{"formula": "B2 nickel monoaluminide", "sg": "Pm-3m, cubic", "case": "pressurized to 8 GPa", "xc": "DFT-r2SCAN", "unit-cell edge length a [angstrom]": 2.822, "volumetric mass density [g/cm³]": 6.328, "average nearest-neighbor distance [angstrom]": 2.444, "shortest bond length from Al to its first coordination sphere [angstrom]": 2.444, "longest center-to-vertex distance in the Al coordination polyhedron [angstrom]": 2.444, "volume change [%]": -4.050, "measured": "NiAl (B2, Pm-3m) at ambient pressure: density 5.9 g/cm³; NiAl (Pm-3m) at ambient pressure: a = 2.88 Å"}
{"formula": "CdCl2-type cobalt dichloride", "case": "-0.75% (0001) biaxial strain", "xc": "rev-vdW-DF2", "(0001) out-of-plane strain [%]": 0.490}
{"formula": "rhombohedral elemental antimony", "sg": "R-3m, rhombohedral", "case": "-1.5% (0001) biaxial strain", "xc": "DFT-PBEsol", "remark": "doubtful", "DOS within ~0.2 eV of E_F [states/eV per atom]": 0.121}
{"formula": "WMo3S8", "sg": "Pmm2, orthorhombic", "xc": "GFN1-xTB (tight binding)", "remark": "doubtful: it relaxed to a cell whose proportions differ from the given one's by over 8%", "hole effective mass (harmonic mean over directions) [m_0]": 0.943, "Hill shear modulus [GPa]": 27.83, "Young's modulus (Voigt–Reuss–Hill average) [GPa]": 71.60, "ν (Hill average)": 0.286}
{"formula": "SnSiGe2", "sg": "P3m1, trigonal", "case": "+2.4% strain along [11-20], no Poisson relaxation", "xc": "DFT-r2SCAN", "remark": "without LO-TO splitting", "highest phonon wavenumber at q = 0 (without LO–TO splitting) [cm⁻¹]": 377}
{"formula": "Ta2ZnPb", "sg": "Pmmm, orthorhombic", "xc": "RPBE", "remark": "doubtful", "average Fermi velocity [10⁵ m/s]": 4.226}
{"formula": "indium(II) sulfide", "sg": "C2/m, monoclinic", "case": "+1% (001) biaxial strain, out-of-plane dimension fixed", "xc": "r2SCAN+rVV10", "electron band mass [m_0]": 0.32, "measured": "unstrained InS (orthorhombic, Pnnm): electron mass 0.4 m_e"}
{"formula": "palladinite (palladium monoxide)", "xc": "DFT-PBEsol", "lowest optical phonon frequency at Γ (imaginary shown as negative) [cm⁻¹]": 158.1}
{"formula": "Al8Te3Se3S2", "sg": "P3m1, trigonal", "xc": "MACE-MPA-0 (machine-learned potential)", "remark": "doubtful: it includes the strain energy of another functional's geometry", "enthalpy of formation [eV per atom]": -0.57}
{"formula": "MgZn3O4", "sg": "Pmm2", "case": "-2% biaxial strain in the (001) plane", "xc": "LAK", "calculated band gap [eV]": 1.91, "measured": "MgZn3O4 (alloy, P63mc): band gap 3.83 eV (film, optical absorption)"}
{"formula": "marcasite-type iron diselenide", "xc": "PET-OMat-S+D3(BJ) (machine-learned potential)", "bulk modulus [GPa]": 139, "measured": "bulk modulus 114.1 GPa (marcasite-type orthorhombic, single crystal, 300 K, single-crystal X-ray microdiffraction in diamond anvil cell)"}
{"formula": "CdZnSn4O10", "sg": "Amm2, orthorhombic", "case": "-1% (010) biaxial strain", "xc": "DFT (LDA)", "V/N [Å3/atom]": 13.1}
{"formula": "B2 caesium chloride", "case": "-0.75% (111) biaxial strain", "xc": "DFT-PBEsol", "elastic strain energy [meV atom⁻¹]": 0.489, "average in-plane normal stress (+ tensile, − compressive) [GPa]": -0.256}
{"formula": "cubic potassium cadmium trifluoride", "sg": "Pm-3m, cubic", "xc": "DFT-PBEsol", "Hill shear modulus [GPa]": 21.95, "Young's modulus (Voigt–Reuss–Hill average) [GPa]": 59.07, "stiffness matrix element C11 [GPa]": 122.2, "stiffness matrix element C12 [GPa]": 34.40, "stiffness matrix element C44 [GPa]": 13.26}
{"formula": "CsCl-type HfRu", "xc": "SCAN", "DOS within ~0.2 eV of E_F [states/eV per atom]": 0.177, "average Fermi velocity [10⁵ m/s]": 7.150}
{"formula": "HfTi3O8", "sg": "Immm, orthorhombic", "case": "+3.6% (001) biaxial strain", "xc": "DFT-PBE", "hole effective mass (harmonic mean over directions) [m_0]": 2.410, "elastic strain energy [meV atom⁻¹]": 46.11, "average in-plane normal stress (+ tensile, − compressive) [GPa]": 17.30}
{"formula": "KY2AgO4", "sg": "C2/m, monoclinic", "case": "-2.4% (010) biaxial strain", "xc": "DFT (LDA)", "calculated lowest direct band-gap energy E_dir [eV]": 2.485}
{"formula": "anti-Ruddlesden-Popper Sr4Sb2O", "sg": "I4/mmm", "xc": "DFT-PBE", "V/N [Å3/atom]": 31.1}
{"formula": "YHfCo11", "sg": "Imm2, orthorhombic", "case": "[001], [010] shear strain component = +2.25%", "xc": "DFT-PBEsol", "magnetic moment per atom [Bohr magnetons per atom]": 1.12}
{"formula": "Ge2SSe", "sg": "Pm, monoclinic", "case": "+3% (001) biaxial strain, out-of-plane dimension fixed", "xc": "r2SCAN+rVV10", "calculated band gap [eV]": 1.38, "measured": "unstrained Ge2SSe (alloy, Pnma): band gap 1.38 eV (polarised absorption and photoreflectance)"}
{"formula": "iron thioindate", "sg": "Fd-3m, cubic", "case": "ferromagnetic configuration", "xc": "HSE03", "magnetic moment per atom [Bohr magnetons per atom]": 0.57}
{"formula": "Ag3CuNi2Sn2", "sg": "Pm, monoclinic", "xc": "DFT-r2SCAN", "DOS within ~0.2 eV of E_F [states/eV per atom]": 0.407}
{"formula": "AlGaO3", "sg": "R3c, rhombohedral", "case": "+3.6% (0001) biaxial strain, out-of-plane dimension fixed", "xc": "DFT (LDA)", "hole effective mass (harmonic mean over directions) [m_0]": 1.858, "elastic strain energy [meV atom⁻¹]": 40.94, "average in-plane normal stress (+ tensile, − compressive) [GPa]": 19.43}
{"formula": "TiVMnRu", "sg": "P4mm, tetragonal", "xc": "DFT-PBEsol", "DOS within ~0.2 eV of E_F [states/eV per atom]": 0.302, "average Fermi velocity [10⁵ m/s]": 4.279}